## Sr5O(AsO4)3 [P63/m]
r2SCAN results
cell volume per atom: 15.5 A^3/atom

## K2NpF8 [I4/mmm]
r²SCAN+U results
cell volume per atom: 19.3 A^3/atom

## Co4GaS8 [F-43m]
r2SCAN results
cell volume per atom: 16.6 A^3/atom

## monoclinic C15H11BrF3NO2S [P2_1]
r²SCAN+rVV10 results
cell volume per atom: 11.0 A^3/atom

## tetragonal Ti8CuAg3 [P4/mmm]
r2SCAN results
cell volume per atom: 16.6 A^3/atom

## InTaSe4 [C2/m]
r²SCAN+rVV10 results
cell volume per atom: 25.0 A^3/atom

## La3Rh8Bi [R3m]
r2SCAN results
cell volume per atom: 18.6 A^3/atom

## cubic strontium chromium rhenium oxide (Sr2CrReO6) [Fm-3m]
r²SCAN+U results
cell volume per atom: 11.9 A^3/atom

## K2CaNpTe4 [P2/m]
r²SCAN+rVV10 results
cell volume per atom: 35.9 A^3/atom

## tetragonal Zn2GeSiAs4 [I-4]
r2SCAN results
cell volume per atom: 22.0 A^3/atom

## tetragonal LaNiRhSnP [P4/nmm]
r2SCAN results
cell volume per atom: 18.0 A^3/atom

## monoclinic YMg2Cu2 [P2_1/m]
r2SCAN results
cell volume per atom: 19.7 A^3/atom

## rhombohedral Y2MgSe [R-3m]
r²SCAN+rVV10 results
cell volume per atom: 27.0 A^3/atom

## orthorhombic Ca3AuN [Pnma]
r2SCAN results
cell volume per atom: 22.2 A^3/atom
measured: Ca3AuN (Pm-3m): volume = 22.42 Å³/atom (diffraction)

## orthorhombic FeBr2Cl [Imm2]
r²SCAN+U+rVV10 results
cell volume per atom: 27.0 A^3/atom

## triclinic IBr3Cl [P1]
r²SCAN+rVV10 results
cell volume per atom: 34.3 A^3/atom

## monoclinic MoNi2Pt2 [C2/m]
r2SCAN results
cell volume per atom: 13.4 A^3/atom

## triclinic Ca5AlTi3NbSi5O25 [P-1]
r2SCAN results
cell volume per atom: 11.5 A^3/atom

## Ca2Mn2Si4O11(OH)4·2H2O [C2]
r²SCAN+U results
cell volume per atom: 10.2 A^3/atom

## K2IrCuH6 [P-3m1]
r2SCAN results
cell volume per atom: 13.8 A^3/atom

## NaSrI3 [P-6]
r²SCAN+rVV10 results
cell volume per atom: 42.7 A^3/atom

## orthorhombic Y3Ag2Sn [Cmmm]
r2SCAN results
cell volume per atom: 24.9 A^3/atom

## cubic Cu3ZnMn4O12 [Im-3]
r²SCAN+U results
cell volume per atom: 9.2 A^3/atom

## orthorhombic Ni6CuAl5 [Immm]
r2SCAN results
cell volume per atom: 11.6 A^3/atom